DFT results

GFN1-xTB (tight binding) gives CSi4 (I41/amd) an elastic constant C44 of 77.51 GPa, a Poisson's ratio (Hill average) of 0.283, a Vickers hardness (empirical estimate) of 9.143 GPa, a longitudinal speed of sound in a polycrystal of 9.105 km/s, a transverse speed of sound in a polycrystal of 5.010 km/s and an elastic Debye temperature of 645.0 K.
In experiments on PtBi (P63/mmc), the volume is 22.13 Å³/atom (diffraction). PET-OMat-S (machine-learned potential) gives NiAs-type platinum monobismuthide (P6_3/mmc) a volume of 24 Å³ per atom.
r2SCAN predicts that tetragonal Sr2Pd4As3 (I-4m2) (P = 2 GPa) has a lattice constant a of 4.305 Å, a lattice constant c of 19.84 Å, a density of 7.456 g/cm³, a mean distance to the nearest neighbour of 2.639 Å, a shortest distance from As to its first shell of neighbours of 2.402 Å and a longest distance from As to its first shell of neighbours of 2.882 Å.
r²SCAN+rVV10 predicts that TiZr2C2 (Immm) (remark: doubtful: it includes the strain energy of another functional's geometry) has an energy of formation of -0.8 eV per atom.
r2SCAN predicts that orthorhombic LaPdPb2 (Cmcm) has a density of states within about 0.2 eV of the Fermi level of 0.417 states/eV per atom.
HSE06 predicts that CoAg2Cu2 (I4/mmm) (+1% biaxial strain in the (001) plane) has a net moment of 0.4 μB per atom.
When MnPd (CuAuI type, P4/mmm) at ambient pressure is measured, the ordered moment is 4.4 μB (for Mn, 298 K, neutron diffraction). PBEsol predicts that MnPd (P4/mmm) (at 3 GPa) (remark: not the ground state) has a mean Fermi velocity of 5.340 10⁵ m/s, a spin polarisation near the Fermi level of -42.02 % and a largest spin moment on one atom of 3.701 μB.
HISS gives tetragonal ZrPt2Ni (I4/mmm) a density of states within about 0.2 eV of the Fermi level of 0.283 states/eV per atom, a mean Fermi velocity of 6.535 10⁵ m/s, a shear modulus (Hill average) of 99.87 GPa, a Young's modulus (Hill average) of 261.9 GPa, an elastic constant C11 of 309.4 GPa and an elastic constant C12 of 191.3 GPa.
HISS gives tetragonal UCuBi2 (P4/nmm) (remark: not the ground state) a density of states within about 0.2 eV of the Fermi level of 0.378 states/eV per atom, a spin polarisation near the Fermi level of 35.80 % and a largest spin moment on one atom of 2.146 μB.
HSE06 gives monoclinic Pt2BiSbAs2 (P2_1) a density of states within about 0.4 eV of the Fermi level of 0.101 states/eV per atom.
HSE06 predicts that Rh10HfGe5 (Pm) has a density of states within about 0.4 eV of the Fermi level of 0.322 states/eV per atom.
rev-vdW-DF2 gives CO2 (P42/mnm) (at 8 GPa) a mean electron mass of 0.94 electron masses.
rMS-RPBEl gives trigonal RbAgSiF6 (P312) a volume of 19 Å³ per atom.
r²SCAN+rVV10 predicts that Zr2PdSi2 (Immm) (at 3 GPa) has a density of states within about 0.2 eV of the Fermi level of 0.556 states/eV per atom.
rSCAN gives NaSrSb (P63/mmc) (+0.5% uniaxial strain along [1-100]) a calculated smallest direct gap of 0.209 eV.
CHGNet 0.3.0 (machine-learned potential) gives monoclinic Mn5B2 (C2/c) (uniaxial [010] strain of +3%) an energy relative to the unstrained cell of 3.417 meV/atom and a uniaxial stress, positive in tension of 3.760 GPa.